Simulation summary

At the DFT (LDA) level, MgZn2Cl6 [C2/m] (on the lattice of MgCd2Cl6) shows a calculated smallest valence-to-conduction band gap at the same k-point of 3.774 eV.

According to DFT-PBEsol, Ag3PS4 [Pmn21] (+1.5% biaxial strain in the (001) plane) has a calculated smallest valence-to-conduction band gap at the same k-point of 0.972 eV. In experiments on unstrained Ag3PS4 (Pmn21), the optical gap is 2.43 eV (at room temperature, by diffuse reflectance).

According to r²SCAN+D4, Rb2CdF2Cl2 [I4/mmm, tetragonal] (at 6 gigapascals) has a calculated smallest valence-to-conduction band gap at the same k-point of 5.065 eV.

According to DFT-HSE06, Pb3HgSe2Te2 [R3m, rhombohedral] has a calculated smallest valence-to-conduction band gap at the same k-point of 1.289 eV.

At the optB88-vdW level, SrIn2O4 [Pnma] (+2.4% uniaxial strain along [001], other dimensions held) shows a calculated smallest valence-to-conduction band gap at the same k-point of 1.883 eV. Experimentally, unstrained SrIn2O4 (orthorhombic, Pnma) has a band gap of 3.8 eV (powder, UV-vis diffuse reflectance).

At the DFT-PBEsol level, ordered In0.25Al0.75P0.5Sb0.5 [Cm, monoclinic] (-2% biaxial strain parallel to (001)) shows a calculated smallest valence-to-conduction band gap at the same k-point of 0.907 eV.

According to DFT (LDA), Si2Sb2TeSe5 [P1] (at 3 GPa) has a calculated smallest valence-to-conduction band gap at the same k-point of 0.270 eV.

According to r²SCAN+D4, TeS2 [C2, monoclinic] (+3.6% biaxial strain parallel to (100)) has a calculated smallest valence-to-conduction band gap at the same k-point of 1.263 eV.

At the DFT-PBEsol level, the strontium magnesium sulfide Sr5MgS6 [C2/m, monoclinic] (-2.4% uniaxial deformation along [010]) shows a calculated smallest valence-to-conduction band gap at the same k-point of 2.784 eV.

According to r²SCAN+D3(BJ)-ATM+SOC, orthorhombic SrZrO3 [Pnma, orthorhombic] has a calculated smallest valence-to-conduction band gap at the same k-point of 4.321 eV.

According to DD-RSH-CAM, the indium gallium arsenide InGa5As6 [P31m, trigonal] (uniaxial ε_[11-20] = +3%, ε⊥ = 0) has a calculated smallest valence-to-conduction band gap at the same k-point of 0.760 eV.

According to DSH+SOC, Pb2MgS2Se [P-3m1, trigonal] (in the Pb2CdS2Se lattice) has a calculated smallest valence-to-conduction band gap at the same k-point of 0.939 eV.